{"compound": "intermetallic IrRu3", "space_group": "#194", "method": "SevenNet-l3i5 (machine-learned potential)", "lowest ω_opt(Γ) (< 0 if imaginary) [cm-1]": 79.89}
{"compound": "anti-ThCr2Si2-type Er2BiO2", "method": "PBEsol+SOC", "near-Fermi-level density of states (DOS, window half-width ≈ 0.2 eV) [states/eV per atom]": 1.901, "largest atomic spin magnetic moment [Bohr magnetons]": 2.565, "highest atom-resolved orbital moment m_L in absolute value [Bohr magnetons]": 3.841}
{"compound": "Ba2MgInZn2Ga4", "space_group": "#21", "system": "-1% (001) biaxial strain", "method": "r2SCAN meta-GGA", "lowest ω_opt(Γ) (< 0 if imaginary) [cm-1]": 56.66}
{"compound": "KLaAg2I6 (potassium lanthanum silver iodide)", "space_group": "#146", "method": "TASK", "remark": "doubtful", "m_h* (harmonic average over directions) [mₑ]": 1.141}
{"compound": "Ba2LaRuO6 (barium lanthanum ruthenium oxide)", "space_group": "#148", "system": "-1.5% (0001) biaxial strain", "method": "SevenNet-0 (machine-learned potential)", "remark": "not the ground state", "lowest ω_opt(Γ) (< 0 if imaginary) [cm-1]": -49.96}
{"compound": "YCuSnSe2S", "space_group": "#9", "method": "r2SCAN meta-GGA", "atomic volume [Å^3/atom]": 23.9}
{"compound": "MgThI6 (magnesium thorium iodide)", "space_group": "#162", "method": "BEEF-vdW", "m_e* [mₑ]": 4.52}
{"compound": "HfPtSi", "space_group": "Pnma", "method": "BEEF-vdW", "enthalpy of formation [eV atom⁻¹]": -1.06}
{"compound": "vanadium mononitride", "space_group": "#109", "method": "optPBE-vdW", "atomic volume [Å^3/atom]": 8.7, "observed": "VN (Fm-3m): volume = 8.82 Å³/atom (293 K, diffraction)"}
{"compound": "MoNAs", "space_group": "#36", "method": "r2SCAN meta-GGA", "density ρ [g cm⁻³]": 8.143, "average nearest-neighbor distance [angstrom]": 2.003, "a-axis lattice constant [angstrom]": 3.048, "cell parameter along the b axis [angstrom]": 10.40, "c-axis length [angstrom]": 4.757, "mean distance between the nitrogen site and the 5 closest atoms [angstrom]": 2.167}
{"compound": "NbTi5C3N3", "space_group": "#99", "method": "PET-MAD-S 1.6 (machine-learned potential)", "G_H [GPa]": 171.6, "modulus of elasticity (Hill average) [GPa]": 422.0, "C11 [GPa]": 474.4, "C12 [GPa]": 192.2, "C13 [GPa]": 112.0, "C33 [GPa]": 559.7}
{"compound": "carborundum", "space_group": "#115", "method": "DFT (PBEsol)", "calculated VBM–CBM gap [eV]": 0.00, "observed": "SiC (4H polytype, P63mc): band gap = 3.26 eV"}
{"compound": "intermetallic TaMnPt2", "space_group": "#69", "method": "HSEsol", "magnetic moment per atom [μB per atom]": 0.86}
{"compound": "intermetallic Ba2Zn", "space_group": "#139", "method": "DFT-LDA", "enthalpy of formation [eV atom⁻¹]": -0.13}
{"compound": "intermetallic CaLaPdZn2", "space_group": "#44", "system": "+2.4% (100) biaxial strain", "method": "DFT (PBEsol)", "atomic volume [Å^3/atom]": 22.4}
{"compound": "intermetallic LiTiRhPb", "space_group": "#216", "system": "+0.5% uniaxial strain parallel to [001]", "method": "PET-OMat-S (machine-learned potential)", "elastic strain energy [meV/atom]": 0.079, "uniaxial stress σ (positive in tension) [GPa]": 0.332}